Calculated properties

Formula & Space group & Case & Method & Remark & Result & measured \\
\hline
BaCu$_{2}$GeS$_{4}$ & P3$_{1}$21 & - & r²SCAN & - & dominant Raman mode frequency 349 cm⁻¹; area percentage of the strongest Raman peak 53; Raman efficiency dS/dΩ of the most intense line 9600 ×10⁻⁹ per cm per sr; sum of the scattering efficiencies of all Raman lines 18000 ×10⁻⁹ per cm per sr; average high-frequency dielectric constant ε$_{∞}$ 7.04 & - \\
HgK$_{4}$P$_{2}$ & R$\bar{3}$m & at T = 300 K & r²SCAN+rVV10 & - & lattice thermal conductivity along the a axis within a single 100 nm grain 1.1 W/(m·K); b-axis κ$_{ph}$ within one 100 nm crystallite 1.1 W/(m·K); lattice thermal conductivity along the c axis within a single 100 nm grain 1.0 W/(m·K) & - \\
Mn$_{2}$Te$_{6}$Ti & C2/m & - & r²SCAN+rVV10 & - & phonon contribution to the Helmholtz free energy (T = 50 K) 21 meV atom⁻¹; phonon contribution to the Helmholtz free energy (T = 100 K) 15 meV atom⁻¹; phonon contribution to the Helmholtz free energy (T = 200 K) -13 meV atom⁻¹; phonon contribution to the Helmholtz free energy (T = 298 K) -51 meV atom⁻¹; phonon contribution to the Helmholtz free energy (T = 600 K) -214 meV atom⁻¹; phonon contribution to the Helmholtz free energy (T = 1000 K) -489 meV atom⁻¹ & - \\
Ba$_{3}$O$_{6}$PtZn & R$\bar{3}$c & - & r²SCAN & - & energy above the ground-state hull 0.0 meV atom⁻¹; atomization energy per atom 4.93 eV per atom; mass density 7.52 g/cm3; formation energy with SOC -2.181 eV per atom & - \\
α-Cu$_{2}$O$_{7}$V$_{2}$ & - & - & r²SCAN & without LO-TO splitting & top zone-centre optical mode 979 cm⁻¹ & - \\
delafossite CuGaO$_{2}$ & R$\bar{3}$m & - & r²SCAN & without LO-TO splitting & top zone-centre optical mode 726 cm⁻¹ & highest zone-centre phonon = 729 cm⁻¹ (rhombohedral delafossite, Raman spectroscopy) \\
CuF$_{3}$ & P6$_{3}$22 & at T = 600 K & r²SCAN & - & frequency below which phonons contribute 50% of κ$_{L}$ 94 cm⁻¹; frequency below which phonons contribute 90% of κ$_{L}$ 217 cm⁻¹ & - \\
Cu2SiSe3 & Cc & - & r²SCAN + SOC & The undoped crystal's own electrons and holes change the coefficient by 10 μV/K or more up to 10¹⁸ per cm³ at 600 K and up to 10¹⁹ at 900 K, and the second set's often at heavier doping and lower temperature too. Those values, of which some even have their sign reversed, hang on the gap, and on giving electrons and holes the same relaxation time. r2SCAN usually makes a gap too narrow. HSE06 gives these bands a gap of 1.37 eV & electrical conductivity per relaxation time σ/τ of the undoped material at 600 K 0.0077 ×10¹⁸ per Ω m s; electrical conductivity per relaxation time σ/τ of the undoped material at 900 K 0.12 ×10¹⁸ per Ω m s & - \\
ordered AgGa$_{0.5}$Al$_{0.5}$Se$_{2}$ & I$\bar{4}$ & at T = 300 K & r²SCAN+rVV10 & - & lattice heat conductivity 0.64 W/(m·K); phonon thermal conductivity of the isotopically pure crystal 0.65 W/(m·K); lattice thermal conductivity at a grain size of 100 nm 0.59 W/(m·K); lattice thermal diffusivity (D$_{lat}$) 0.40 mm²/s; heat capacity at constant volume (C$_{v}$) 1.60 MJ/(m³ K); heat-capacity-weighted anharmonic linewidth-to-frequency ratio in percent 5.1 & - \\
BBaBiO$_{4}$ & Pnma & electrons & r²SCAN + SOC & - & peak thermoelectric power factor per relaxation time at 300 K 15 ×10¹⁰ W/(m K² s); peak thermoelectric power factor per relaxation time at 600 K 33 ×10¹⁰ W/(m K² s); peak thermoelectric power factor per relaxation time at 900 K 43 ×10¹⁰ W/(m K² s) & - \\
B$_{2}$Mg$_{3}$O$_{8}$Pd & C2/m & at T = 600 K & r²SCAN & - & frequency below which phonons contribute 50% of κ$_{L}$ 124 cm⁻¹; frequency below which phonons contribute 90% of κ$_{L}$ 272 cm⁻¹ & - \\
delafossite CuN$_{2}$Ta & R$\bar{3}$m & - & r²SCAN & - & wavenumber of the most intense infrared band 188 cm⁻¹; intensity of the strongest IR band 6383 km/mol; summed IR intensity ΣI_IR 8138 km/mol; highest polar longitudinal optical phonon frequency 708 cm⁻¹ & - \\
CaPdSi & P2$_{1}$/c & - & r²SCAN & - & root-mean-square displacement of Ca along one axis at 0 K 0.052 angstrom; root-mean-square displacement of Pd along one axis at 0 K 0.040 angstrom; root-mean-square displacement of Si along one axis at 0 K 0.053 angstrom & - \\
LaP$_{2}$Rh$_{2}$ & P4/nmm & - & r²SCAN & - & ħΩ_p 3.3 eV; RMS Fermi speed 0.38 ×10⁶ m/s; logarithmic average phonon frequency ω$_{log}$ 20 meV; coupling-weighted RMS phonon energy 24 meV; product λ⟨ω²⟩ of electron-phonon coupling strength and mean-square phonon energy 280 meV²; median phonon energy weighted by α²F(ω)/ω 18 meV & - \\
Ba$_{3}$BiCl$_{3}$O$_{3}$ & Pnma & at T = 300 K & r²SCAN+rVV10 & - & frequency below which phonons contribute 50% of κ$_{L}$ 27 cm⁻¹; frequency below which phonons contribute 90% of κ$_{L}$ 104 cm⁻¹ & - \\
ClGdO$_{3}$Se & Pnma & - & r²SCAN & - & average self-force constant of Gd 203 N/m; average self-force constant of Se 544 N/m; average self-force constant of Cl 52 N/m; average self-force constant of O 229 N/m & - \\
ordered Mg$_{0.2}$Cd$_{0.8}$O & I$\bar{4}$ & - & r²SCAN & - & formation enthalpy -1.50 eV per atom & - \\
BaO$_{2}$Pd & Cmcm & at T = 300 K & r²SCAN & - & lattice thermal conductivity along the a axis within a single 100 nm grain 2.7 W/(m·K); b-axis κ$_{ph}$ within one 100 nm crystallite 3.2 W/(m·K); lattice thermal conductivity along the c axis within a single 100 nm grain 8.7 W/(m·K) & - \\
LaMnOTe$_{2}$ & C2/m & at T = 300 K & r²SCAN & metallic, and in good metals electrons carry most of the heat; the lattice part leaves out scattering by electrons, so may be too high & κ$_{ph}$ ∥ a 1.5 W/(m·K); lattice contribution to the b-axis thermal conductivity 3.5 W/(m·K); lattice thermal conductivity along the c axis 1.2 W/(m·K) & - \\
ErNaS$_{2}$ & R$\bar{3}$m & - & r²SCAN & - & ε$_{s}$ 12.3 & - \\
BaCu2SnS4 & P3121 & - & r²SCAN & - & high-frequency dielectric constant ε$_{∞}$ 7.85; ionic permittivity 3.76; optical index n 2.80; n$_{max}$ − n$_{min}$ 0.070; sub-bandgap reflectance 0.225; electronic polarizability 30.8 Å³ per formula unit & BaCu2SnS4 (trigonal P31): electronic permittivity = 4.8 (film, spectroscopic ellipsometry) \\
RbNa7Co2O6 & C2/m & - & r²SCAN+U & - & root-mean-square displacement of Rb along one axis at 0 K 0.060 angstrom; root-mean-square displacement of Na along one axis at 0 K 0.066 angstrom; root-mean-square displacement of Co along one axis at 0 K 0.046 angstrom; root-mean-square displacement of O along one axis at 0 K 0.065 angstrom & - \\
CuKS$_{4}$Y$_{2}$ & Cmcm & electrons & HSE06 + SOC & - & Seebeck coefficient at 900 K and a carrier concentration of 1e+18 cm⁻³ -618 μV/K; Seebeck coefficient at 900 K and a carrier concentration of 1e+19 cm⁻³ -421 μV/K; Seebeck coefficient at 900 K and a carrier concentration of 1e+20 cm⁻³ -229 μV/K; Seebeck coefficient at 900 K and a carrier concentration of 1e+21 cm⁻³ -66 μV/K & - \\
ordered W$_{0.5}$Mo$_{0.5}$SeS & P$\bar{3}$m1 & at T = 600 K & r²SCAN+rVV10 & - & median speed of heat-carrying phonons along the highest-κ direction 2.5 km/s; median lifetime of heat-carrying phonons along the direction of highest thermal conductivity 26 ps & - \\
CuAu-ordered CuInS$_{2}$ & - & - & r²SCAN & - & Cu phonon band center 108 cm⁻¹; In phonon band center 124 cm⁻¹; S phonon band center 263 cm⁻¹ & - \\
La$_{2}$O$_{3}$ & R$\bar{3}$c & at T = 600 K & r²SCAN & - & 100 × F$_{cubic}$/F$_{harmonic}$ at classical thermal displacements 22; percentage contribution of four-phonon processes to the scattering of heat-carrying phonons 8; wave-like tunneling share of κ$_{L}$ in percent 18 & - \\
Bi3O2Se3 & I4/mmm & - & r²SCAN+rVV10 & - & formation enthalpy -0.80 eV per atom & - \\
BeLiSb & P6$_{3}$mc & - & r²SCAN & - & Li phonon band center 267 cm⁻¹; Be phonon band center 409 cm⁻¹; Sb phonon band center 122 cm⁻¹ & - \\
Cu$_{2}$GeMgTe$_{4}$ & I$\bar{4}$2m & holes & r²SCAN + SOC & The undoped crystal's own electrons and holes change the coefficient by 10 μV/K or more up to 10¹⁸ per cm³ at 300 K, up to 10¹⁹ at 600 K and up to 10²⁰ at 900 K, and the second set's often at heavier doping and lower temperature too. Those values hang on the gap, and on giving electrons and holes the same relaxation time. r2SCAN usually makes a gap too narrow. HSE06 gives these bands a gap of 0.71 eV & maximum S²σ/τ at 600 K for abs(S) ≥ 100 μV/K 16 ×10¹⁰ W/(m K² s) & - \\
GaO$_{6}$SbZn$_{2}$ & R3 & - & r²SCAN & - & highest polar longitudinal optical phonon frequency 725 cm⁻¹ & - \\
As$_{2}$MgO$_{6}$ & P$\bar{3}$1m & at T = 600 K & r²SCAN & - & phonon frequency at 50% of cumulative κ$_{lat}$ (grain size 100 nm) 141 cm⁻¹; phonon frequency at 90% of cumulative κ$_{lat}$ (grain size 100 nm) 403 cm⁻¹ & - \\
CuPbSm & P6$_{3}$mc & electrons & HSE & - & Seebeck coefficient at 900 K and a carrier concentration of 1e+18 cm⁻³ -27 μV/K; Seebeck coefficient at 900 K and a carrier concentration of 1e+19 cm⁻³ -27 μV/K; Seebeck coefficient at 900 K and a carrier concentration of 1e+20 cm⁻³ -29 μV/K; Seebeck coefficient at 900 K and a carrier concentration of 1e+21 cm⁻³ -37 μV/K & - \\